Computed values

formula, symmetry, case, method, remark, result, measured
rhombohedral TlOCl (thallium(III) oxychloride), #166, -, an optimally tuned hybrid (PBE-based), -, tuned share of exact exchange at short range 30.3 %; spread of the Wannier function that it's tuned on 1.81 Å², -
tetragonal La3Sn, #139, -, PBE, -, density 6.91 g/cm³; energy above competing phases 39 meV/atom; cohesive energy 4.41 eV/atom; states at Fermi level 1.39 per eV per atom, -
monoclinic Cu2SiTe3, #9, -, HSE06, -, theoretical band gap 0.87 eV, -
cubic Yb2RuH6, #225, -, r2SCAN+rVV10, -, magnetic moment 0.00 μB per atom, -
rock-salt zirconium monosulfide, #225, -, r2SCAN+rVV10, -, magnetic moment 0.00 μB per atom, -
cubic UNi4In, #216, -, r2SCAN, -, formation energy -0.24 eV per atom, -
monoclinic Ir4In3GaB2, #8, -, r2SCAN, -, volume 15.5 Å³ per atom, -
"Si, doped with 10^20.4 cm⁻³ B, grown at 1200 °C", -, -, VASP (PBEsol with hybrid band edges), -, log10 of the holes per cm³ 20.40; log10 of the solubility per cm³ 19.95; supersaturation 0.274 eV, -
trigonal Pr3Al4Si6, #164, (10-13) surface, r2SCAN, -, surface energy 0.79 J/m², -
"solid solution of 30 mol% MoS2 in WS2, Nb-doped at a level of 10^19.5 cm⁻³, grown under hydrogen (10^−4 bar, 900 °C, anion share 1) and thermally annealed at 550 °C", -, -, HSE06 defect energies with mass action, "hydrogen from H2 or its compound with the anion, whichever gives it the lower chemical potential; in holes, at the solubility limit", log10 of the doping limit per cm³ 19.92, -
cubic Ba2YFeO6, #225, -, r2SCAN, -, volume 13.7 Å³ per atom, -
rhombohedral CaMg2Cl6, #148, -, a fit to the RPA's screening (on r2SCAN's bands), -, inverse range of the screening 1.30 Å⁻¹, -
"crystal of Cu2O grown at anion share 1 and a temperature of 1100 °C, with sodium doping of 10^16 per cm³", -, -, VASP (PBEsol with hybrid band edges), -, acceptor level 0.145 eV, -
trigonal DyAl2Si2, #164, -, r2SCAN, -, density 4.56 g/cm³; energy above competing phases -9 meV/atom; states at Fermi level 0.30 per eV per atom, -
cubic Tl3TaSe4 (thallium tantalum selenide), #217, -, r2SCAN+rVV10, -, magnetic moment 0.00 μB per atom, -
tetragonal Na2Sc4Pd5, #139, -, r2SCAN+rVV10, -, density 5.84 g/cm³; energy above competing phases 46 meV/atom; cohesive energy 4.46 eV/atom; states at Fermi level 0.50 per eV per atom, -
"cubic GaN, doped with 10^16.5 cm⁻³ Mg, grown at 1350 °C with anion share 1 and 10^0 bar of hydrogen, annealed at 900 °C", -, -, our DFT code (r2SCAN), "hydrogen from H2 or its compound with the anion, whichever gives it the lower chemical potential", Fermi level at 300 K 0.211 eV, -
"crystal of MoTe2 grown at anion share 0.3 and a temperature of 650 °C, with antimony doping of 10^18.4 per cm³", -, -, VASP (PBEsol), -, log10 of the holes per cm³ 17.79; acceptor level 0.147 eV; supersaturation -0.181 eV, -
BaCuSb, P63/mmc, -, PBE, -, formation energy -0.72 eV per atom, -
hexagonal AcN (actinium mononitride), #186, (0001) surface, r2SCAN+rVV10, may be polar, surface energy 0.92 J/m², -
orthorhombic PbThTe3, #62, "element: Pb, temperature: 800, vacancies: 2", "PET-MAD, by classical dynamics", an upper limit, "log10 of Pb's tracer diffusion coefficient (or its upper limit) at 800 K with 2% of its sites empty, in dynamics under a universal potential -8.02 cm²/s", -
"MoS2: monolayer MoS2 with 4 O added, structure 56b78b", -, -, our DFT code (PBEsol), -, energy from the start -0.61 eV, -
orthorhombic RaBaO2, #59, -, HSE06, -, theoretical least direct gap 3.15 eV, -
Li2PdH6, Fm-3m, interstitial H, "the study of a defect (r2SCAN+rVV10, against HSE06's band edges)", -, "defect's formation energy in mid-gap, under the growth that favours it 0.27 eV; formation energy of interstitial H⁺ at the valence-band top, from H2 gas -0.50 eV", -
rhombohedral NaLaSe2, #166, -, r2SCAN+rVV10, -, formation energy -2.02 eV per atom, -
cubic aluminium phosphide, -, (1 1 0) surface, r2SCAN+rVV10, -, ionization energy 5.97 eV, -
tetragonal Ho2LuNi2, #127, -, r2SCAN, 4f moments left out, magnetic moment 0.00 μB per atom, -
tetragonal CaPb2, #141, -, r2SCAN, -, volume 29.8 Å³ per atom, -
pyrochlore yttrium digermanate, -, -, LDA, -, theoretical band gap 3.64 eV, -
monoclinic ZrAs2O7 (zirconium pyroarsenate), #14, neutral O vacancy, r2SCAN, -, change of the net moment by a vacancy 0.00 μB, -
tetragonal HfV2, #141, compare: elements, RPBE, -, volume in RPBE 16.94 Å³ per atom; formation energy in RPBE 0.031 eV per atom; largest moment on an atom in RPBE 0.00 μB, HfV2 (Fd-3m): volume = 16.80 Å³/atom (diffraction)
orthorhombic PbPtS3, #62, -, r2SCAN, -, theoretical least direct gap 0.92 eV, -